Calculated properties

PBEsol run on TiCo (Pm-3m), on the lattice of TiOs finished: elastic Debye temperature = 400.0 K; vs experimental value: unstrained TiCo (Pm-3m): Debye temperature = 400 K (from elastic constants, quoted from Siethoff)
LDA+SOC run on MnZn3 (Pm-3m, no. 221) (remark: not the ground state) finished: density of states within about 0.2 eV of the Fermi level = 0.541 states/eV per atom, mean Fermi velocity = 4.071 10⁵ m/s, largest spin moment on one atom = 2.297 μB; vs experimental value: MnZn3 (α): ordered moment = 2.5 μB (for Mn, neutron diffraction)
AM05 run on AlBN2 (P3m1, no. 156), at 4 GPa finished: static dielectric constant = 10.0
PBE run on La2YLuO6 (Pm, no. 6), -2.4% uniaxial strain along [010] finished: energy relative to the unstrained cell = 0.472 meV/atom, uniaxial stress, positive in tension = -0.231 GPa
MACE-MPA-0 (machine-learned potential) run on ordered Sn0.5Ge0.5 (R3m, no. 160), +0.8% biaxial strain in the (0001) plane finished: volume = 29.5 Å³/atom
PBEsol run on ferroelectric orthorhombic zirconium(IV) oxide, +2% biaxial strain in the (100) plane, other dimensions held (remark: without LO-TO splitting) finished: highest zone-center phonon frequency = 679 cm-1; vs experimental value: unstrained ZrO2 (monoclinic, P21/c): highest zone-centre phonon = 753 cm⁻¹ (powder, Raman spectroscopy)
optB88-vdW run on SnCN2 (R-3m, no. 166) finished: calculated band gap = 0.44 eV
r²SCAN run on Li5Mn7O12 (C2, no. 5) finished: net magnetic moment = 1.25 μB/atom
PBE run on PbVGe2 (P3m1, no. 156), on the lattice of PbSiGe2 finished: density of states within about 0.4 eV of the Fermi level = 0.726 states/eV per atom, spin polarisation near the Fermi level = 7.25 %, largest spin moment on one atom = 0.691 μB
PBE+D3(BJ) run on B4SbAs2P (P-42m, no. 111) finished: calculated band gap = 0.96 eV
HSE06@PBE run on GaBS2 (P-6m2, no. 187), +2.4% biaxial strain in the (0001) plane, other dimensions held finished: calculated smallest direct gap = 3.066 eV
PBEsol run on CsCl-type AuZn, at 5 GPa finished: volume = 14.8 Å³/atom; vs experimental value: AuZn (Pm-3m) at ambient pressure: volume = 15.48 Å³/atom (diffraction)
PBEsol run on Zr3CN2 (P-3m1, no. 164), +2% biaxial strain in the (0001) plane, other dimensions held finished: density of states within about 0.2 eV of the Fermi level = 0.307 states/eV per atom, energy relative to the unstrained cell = 17.43 meV/atom, mean in-plane stress, positive in tension = 11.30 GPa
PET-OMAD-S (machine-learned potential) run on CdMgS2 (P-6m2) (remark: doubtful: it includes the strain energy of another functional's geometry) finished: formation energy = -0.78 eV/atom
PBE+D3 run on SbB7P8 (Pmm2) finished: density of states within about 0.4 eV of the Fermi level = 0.235 states/eV per atom
PBEsol run on ordered Ga0.8Al0.2P (Cm, no. 8) (remark: doubtful: it includes the strain energy of another functional's geometry) finished: formation energy = -0.47 eV/atom
LDA run on NaCuTaNbO6 (R3, no. 146) (remark: without LO-TO splitting) finished: highest zone-center phonon frequency = 889 cm-1
SevenNet-0+D3(BJ) (machine-learned potential) run on Mg3Cd2ZnSe6 (P1, no. 1), P1 order with 60% unlike pairs finished: bulk modulus = 50 GPa
PBEsol run on PbO (plumbous oxide), atomically thin sheet, on the lattice of SnO finished: mean distance to the nearest neighbour = 2.281 Å, height between the outermost atoms = 2.535 Å, mean distance from the Pb site to its 4 nearest neighbours = 2.281 Å
LDA run on VMnZn6 (P4/mmm) finished: formation energy = -0.05 eV/atom
PBE run on Na3SI (R3m, no. 160) finished: mean electronic relative permittivity = 3.409, long-wavelength refractive index (mean over directions) = 1.846, birefringence (extraordinary less ordinary index) = 0.000
PET-MAD-S 1.6 (machine-learned potential) run on Ti9Nb (P-6m2), -3% uniaxial strain along [0001] finished: energy relative to the unstrained cell = 7.746 meV/atom, uniaxial stress, positive in tension = -4.779 GPa
HSE06 run on Ga2NSb (P3m1) finished: calculated band gap = 0.00 eV
PET-OMat-S (machine-learned potential) run on ThGa12 (Fm-3m) (remark: without LO-TO splitting) finished: highest zone-center phonon frequency = 297 cm-1